{"compound": "tetragonal AgAuF4", "space_group": "P4/mbm, No. 127", "method": "r2SCAN+rVV10", "calculated band-gap energy [eV]": 1.28}
{"compound": "tetragonal CsSn2Br5", "space_group": "I4/mcm, No. 140", "method": "an optimally tuned hybrid with spin-orbit coupling", "calculated band-gap energy [eV]": 3.85, "measured": "optical gap 3.3 eV (powder, diffuse reflectance)"}
{"compound": "tetragonal Pb2Th5O12", "space_group": "I4/mmm, No. 139", "method": "G0W0 with spin-orbit coupling", "calculated band-gap energy [eV]": 3.71}
{"compound": "hexagonal Ba3Hf3O6(BO3)2", "space_group": "P-62m, No. 189", "method": "HSE06", "calculated band-gap energy [eV]": 5.30}
{"compound": "B2 TlCl", "system": "start: r²SCAN", "method": "GW (G0W0@r2SCAN)", "calculated band-gap energy [eV]": 3.64, "measured": "band gap 3.2 eV (cubic)"}
{"compound": "K2NiF4-type Ba2ZrO4", "method": "r²SCAN", "calculated band-gap energy [eV]": 3.62}
{"compound": "orthorhombic Rb2O2·2H2O", "space_group": "Immm, No. 71", "method": "HSE06", "calculated band-gap energy [eV]": 4.79}
{"compound": "KTlSe", "space_group": "P4/nmm", "method": "HSE06", "calculated band-gap energy [eV]": 2.28}
{"compound": "rhombohedral LiBiTi2O6", "space_group": "R3, No. 146", "method": "G0W0 with spin-orbit coupling", "calculated band-gap energy [eV]": 3.95}
{"compound": "tetragonal K2CaSiTe4", "space_group": "I-42m, No. 121", "method": "DD-r2SCANH with spin-orbit coupling", "calculated band-gap energy [eV]": 2.39}
{"compound": "hexagonal GaRhO3", "space_group": "P63/mmc, No. 194", "method": "GW (G0W0@r2SCAN)", "calculated band-gap energy [eV]": 3.03}
{"compound": "orthorhombic ScMoB4", "space_group": "Cmmm, No. 65", "method": "r²SCAN", "calculated band-gap energy [eV]": 0.00}
{"compound": "stannite Cu2CoSiS4", "method": "r²SCAN", "calculated band-gap energy [eV]": 0.55}
{"compound": "monoclinic HgAlS2", "space_group": "C2/m, No. 12", "method": "r2SCAN+D4", "calculated band-gap energy [eV]": 2.42}
{"compound": "cubic Ra2ZnTeO6", "space_group": "Fm-3m, No. 225", "method": "HSE06", "calculated band-gap energy [eV]": 2.24}
{"compound": "triclinic Hg2BO3", "space_group": "P-1, No. 2", "method": "HSE06", "calculated band-gap energy [eV]": 2.94}
{"compound": "orthorhombic Li2PNS2", "space_group": "Cmc21, No. 36", "method": "HSE06", "calculated band-gap energy [eV]": 3.99}
{"compound": "α-SnS", "space_group": "Pnma, No. 62", "method": "GW (G0W0@r2SCAN)", "calculated band-gap energy [eV]": 1.27, "measured": "band gap 1.01 eV (powder, diffuse reflectance spectroscopy)"}
{"compound": "orthorhombic Sr2MgNi3N3", "space_group": "Amm2, No. 38", "method": "r²SCAN", "calculated band-gap energy [eV]": 0.00}
{"compound": "rhombohedral SrGa2As2", "space_group": "R-3m, No. 166", "method": "r2SCAN+rVV10", "calculated band-gap energy [eV]": 0.00}
{"compound": "RbKAu2I4", "space_group": "I222", "method": "HSE06", "calculated band-gap energy [eV]": 3.15}
{"compound": "orthorhombic RbKCoH5", "space_group": "Pmmm, No. 47", "method": "HSE06", "calculated band-gap energy [eV]": 3.07}
{"compound": "rhombohedral LiTm2PS2", "space_group": "R3m, No. 160", "method": "r²SCAN", "remark": "4f levels left out", "calculated band-gap energy [eV]": 0.54}
{"compound": "orthorhombic Ga(NH3)H3", "space_group": "Cmc21, No. 36", "method": "HSE06+D3", "calculated band-gap energy [eV]": 5.62}
{"compound": "rhombohedral Ba2NBr", "space_group": "R-3m, No. 166", "method": "DD-r2SCANH with spin-orbit coupling", "calculated band-gap energy [eV]": 2.44}
{"compound": "wurtzite-derived ZnTiN2", "method": "DD-r2SCANH with spin-orbit coupling", "calculated band-gap energy [eV]": 3.67}
{"compound": "trigonal Pb2Ru(CN)6", "space_group": "P-3, No. 147", "method": "HSE06", "calculated band-gap energy [eV]": 4.63}
{"compound": "Pb2GaNbO6", "space_group": "Amm2", "system": "start: r²SCAN", "method": "GW (G0W0@r2SCAN)", "calculated band-gap energy [eV]": 3.70}
{"compound": "orthorhombic InTiTaN4", "space_group": "Ima2, No. 46", "method": "HSE06", "calculated band-gap energy [eV]": 1.70}
{"compound": "orthorhombic ScSBr", "space_group": "Cmcm, No. 63", "method": "r²SCAN", "calculated band-gap energy [eV]": 2.51}
{"compound": "tetragonal CsNaTe", "space_group": "P4/nmm, No. 129", "method": "HSE06", "calculated band-gap energy [eV]": 2.90}
{"compound": "Ba2CaMoO6", "space_group": "Fm-3m", "method": "r2SCAN+rVV10", "calculated band-gap energy [eV]": 2.50}